Within HSE06, Co1 Ga3 Ge2 Sc3 [P-62m] (-1.5% uniaxial deformation along [1-100]) is found to have a V/N of 16.5 Å³ per atom.
Ca2 Cd1 O3 [P-3m1] was studied in PBEsol, where its V/N equals 13.4 Å³ per atom.
F3 In2 Sb3 Sc2 [C2] was studied in r²SCAN, where its V/N equals 25.6 Å³ per atom.
Within PBEsol, FeCoPdNi [P2/m] (-0.5% biaxial strain in the (001) plane) is found to have a V/N of 11.8 Å³ per atom.
Within SCAN+rVV10, La2InTe [Cmcm] is found to have a V/N of 33.2 Å³ per atom.
As2 Ba2 Hg1 [Cmc2_1] (-0.8% isotropic strain within the (001) plane) was studied in HSE06, where its V/N equals 32.4 Å³ per atom.
Within PBEsol, Al2 In2 Sb5 Sc1 [R3m] is found to have a V/N of 32.5 Å³ per atom.
Mg2 S1 Te1 [Fdd2] was studied in PBEsol, where its V/N equals 27.4 Å³ per atom.
Within r²SCAN, Co1 Pd2 Si4 Zr1 [Pm] is found to have a V/N of 14.9 Å³ per atom.
tungsten(VI) chloride [R-3] (under 1.5 GPa) was studied in r²SCAN+rVV10, where its V/N equals 23.0 Å³ per atom. In experiments on WCl6 (R-3) at ambient pressure, the volume is 25.50 Å³/atom (diffraction).
Within r²SCAN, Hg3 Se4 Te2 Zn3 [Cm] is found to have a V/N of 28.0 Å³ per atom.
Within PBEsol, Ni7 Ta6 [R-3m] is found to have a V/N of 13.4 Å³ per atom.
Within PET-OMAD-S (machine-learned potential), Au2In2Bi [P3m1] is found to have a V/N of 24.6 Å³ per atom.
Within MACE-MPA-0 (machine-learned potential), Mg2 Pb1 Se4 Sn1 [Pmm2] is found to have a V/N of 25.2 Å³ per atom.
caesium hexafluorotantalate [R-3m] was studied in PBEsol, where its V/N equals 19.5 Å³ per atom.
Br1 I2 Pb1 Tl1 [Pmmm] (under 1.5 GPa) was studied in PBEsol, where its V/N equals 37.9 Å³ per atom.
Within PBEsol+D3, Cs1 Na2 P1 [Fm-3m] is found to have a V/N of 26.3 Å³ per atom.
Within GFN1-xTB (tight binding), Bi6 S2 Te7 [C2/m] (-3% isotropic strain within the (100) plane) is found to have a V/N of 28.7 Å³ per atom.
Rb2MgCaF6 [Fm-3m] was studied in PET-MAD-S 1.6 (machine-learned potential), where its V/N equals 15.3 Å³ per atom.
Within rVV10, C4H3BrN2 [P21/c] (at 4 GPa) is found to have a V/N of 10.2 Å³ per atom. In the lab, C4H3BrN2 (P21/c) at ambient pressure shows a volume of 12.61 Å³/atom (193 K, diffraction).
Within MACE-MPA-0 (machine-learned potential), Cr1 N3 Ti2 [I4/mmm] (-2.25% isotropic strain within the (001) plane) is found to have a V/N of 8.9 Å³ per atom.
Within r²SCAN, Rh2 Si2 U1 [Fmmm] is found to have a V/N of 16.4 Å³ per atom. Experimentally, Rh2 Si2 U1 (I4/mmm) has a volume of 16.08 Å³/atom (diffraction).
Cd1 O4 Zn3 [P-4m2] was studied in r²SCAN, where its V/N equals 12.9 Å³ per atom.
Within r²SCAN, Br3 Cs1 Ta1 [P6_3/mmc] is found to have a V/N of 32.0 Å³ per atom.
zircon-type scandium orthovanadate [I4_1/amd] (-1.2% uniaxial deformation along [001]) was studied in PET-MAD-S 1.6 (machine-learned potential), where its V/N equals 11.7 Å³ per atom. Experimentally, unstrained ScVO4 (I41/amd) has a volume of 11.79 Å³/atom (296 K, diffraction).
Pd1 V6 W1 [I4/mmm] was studied in AM05, where its V/N equals 13.4 Å³ per atom.
Al1 Ga1 Zn8 [C2/m] (-1.5% isotropic strain within the (001) plane) was studied in PBEsol, where its V/N equals 14.6 Å³ per atom.
Ag2 Al3 [I4/mmm] was studied in r²SCAN, where its V/N equals 16.8 Å³ per atom.
MgTi2TaO6 [R3] was studied in PBEsol, where its V/N equals 10.5 Å³ per atom.
Within PBEsol, Co1 Ni1 Sb4 V2 [P-3m1] (+1.5% isotropic strain within the (0001) plane) is found to have a V/N of 18.0 Å³ per atom.
Ag1 Al1 Y1 [P6_3/mmc] was studied in r²SCAN, where its V/N equals 21.6 Å³ per atom.
C2H8N4O3 [P2_1/c] (under 1 GPa) was studied in r²SCAN+D3(BJ), where its V/N equals 7.9 Å³ per atom. Experimentally, C2H8N4O3 (P21/c) at ambient pressure has a volume of 8.65 Å³/atom (293 K, diffraction).